According to DFT-LDA, MgZnO2 (R3m) has a calculated band-gap energy of 1.58 eV. As measured, Mg0.5Zn0.5O (alloy) has a band gap of 4.5 eV (film, metastable solid solution).

At the WC level, cubic barium titanate (Pm-3m) (-1% biaxial strain in the (111) plane) shows a calculated band-gap energy of 1.71 eV. Measurements on unstrained BaTiO3 (Pm-3m) find a band gap of 3.41 eV (thermal gap from high-temperature equilibrium conductivity (above 600 C), conductivity minimum vs PO2).

According to revTPSS, HfZr2TiO8 (C222) (-3% uniaxial strain along [100]) has a calculated band-gap energy of 3.18 eV.

According to DFT (PBEsol), Zn3InAlO6 (R3m) (-3.6% uniaxial strain along [1-100], other dimensions held) has a calculated band-gap energy of 1.29 eV.

According to r2SCAN meta-GGA, PbZrCl6 (Pmma) has a calculated band-gap energy of 0.00 eV.

At the DFT-LDA level, GaB2N2P (Cm) (at 15 GPa) shows a calculated band-gap energy of 0.84 eV.

At the DFT (PBEsol) level, Ta3NbC4 (C2/m) (+3% biaxial strain in the (001) plane, other dimensions held) shows a calculated band-gap energy of 0.00 eV.

According to LAK, CsAgO (I4/mmm) (started as I4/m) has a calculated band-gap energy of 1.80 eV.

According to vdW-DF, BiTi2SbO6 (Cm) has a calculated band-gap energy of 0.00 eV.

At the DFT-LDA level, Ag3BO3 (R32) (+2.4% uniaxial strain along [0001]) shows a calculated band-gap energy of 0.00 eV.

According to GW (G0W0 from PBE), SnSiC2 (P3m1) (-1.5% biaxial strain in the (0001) plane) has a calculated band-gap energy of 2.24 eV.

At the HSE06 hybrid DFT level, a sheet of ScBiSb2Se2Te4 shows a calculated band-gap energy of 1.28 eV.

At the GW (G0W0 from PBE) level, 2H-aluminum phosphide (at 4 GPa) shows a calculated band-gap energy of 2.75 eV. In the lab, AlP (F-43m) at ambient pressure shows a band gap of 2.45 eV (300 K).

According to GLLB-SC, wurtzite AlSb (P63mc) has a calculated band-gap energy of 1.82 eV. In the lab, AlSb (zincblende, F-43m) shows a band gap of 1.65 eV.

At the r2SCAN meta-GGA level, rocksalt lithium hydride (-2.4% biaxial strain in the (111) plane) shows a calculated band-gap energy of 3.61 eV.

According to PBE+D3(BJ), HfSSe (P3m1) (+4.5% shear strain between [1-100] and [0001]) has a calculated band-gap energy of 0.47 eV.

According to HSE06@PBE, K2Pb2Se5 (C2/c) has a calculated band-gap energy of 1.54 eV.

At the HSE06@PBE level, cubic perovskite lanthanum aluminate (+1.6% biaxial strain in the (001) plane) shows a calculated band-gap energy of 4.90 eV. Experiment gives unstrained LaAlO3 (rhombohedral perovskite, R-3c) a band gap of 5.5 eV (single crystal, 300 K, VUV optical absorption).

At the HSE06+D3(BJ)-ATM+SOC level, zinc-blende GaSb (F-43m) shows a calculated band-gap energy of 0.67 eV. In experiments on it, the band gap is 0.75 eV (zincblende, 300 K, direct).

At the GW (G0W0 from PBE) level, RuSi (P213) (on the lattice of FeSi) (remark: doubtful: the step to a band edge, which was taken from another method's bands, may not hold here) shows a calculated band-gap energy of 0.38 eV. In the lab, unstrained RuSi (P213) shows a band gap of 0.31 eV (activated resistivity).

According to DFT (PBE), Al6NP3Sb2 (P3m1) (at 1.5 GPa) has a calculated band-gap energy of 0.00 eV.

According to HSE06@PBE, MgZnSe2 (P3m1) (+1.6% biaxial strain in the (0001) plane, other dimensions held) has a calculated band-gap energy of 2.51 eV.

At the PW91 level, MgSnO2 (P4mm) shows a calculated band-gap energy of 1.49 eV.

According to PBE0@PBE, Ga4TeSe3 (P3m1) (+2.4% uniaxial strain along [11-20]) has a calculated band-gap energy of 1.61 eV.

At the DFT (PBE) level, Ti3V3C2N4 (C2/m) (-2.4% biaxial strain in the (001) plane) shows a calculated band-gap energy of 0.00 eV.

At the GW (G0W0 from PBE) level, CdHgBr4 (P-4m2) (+2% biaxial strain in the (001) plane) shows a calculated band-gap energy of 3.00 eV.

At the DFT-LDA level, NaAgH2O2 (Pma2) shows a calculated band-gap energy of 1.32 eV.

According to HSE06 hybrid DFT, In2AlPAs2 (Imm2) has a calculated band-gap energy of 1.09 eV.

At the DFT (PBEsol) level, Ba2OsGaO6 (Fm-3m) (on the lattice of Sr2OsGaO6) shows a calculated band-gap energy of 0.00 eV.

According to HSE06@PBE, Ge3Si3N8 (Pm) has a calculated band-gap energy of 4.42 eV.

According to HSE06+D3(BJ), SnZnO2 (Pm) (at 8 GPa) (remark: doubtful: the step to a band edge, which was taken from another method's bands, may not hold here) has a calculated band-gap energy of 0.00 eV.

At the DFT (PBEsol) level, NbVSi2 (Cmmm) shows a calculated band-gap energy of 0.00 eV.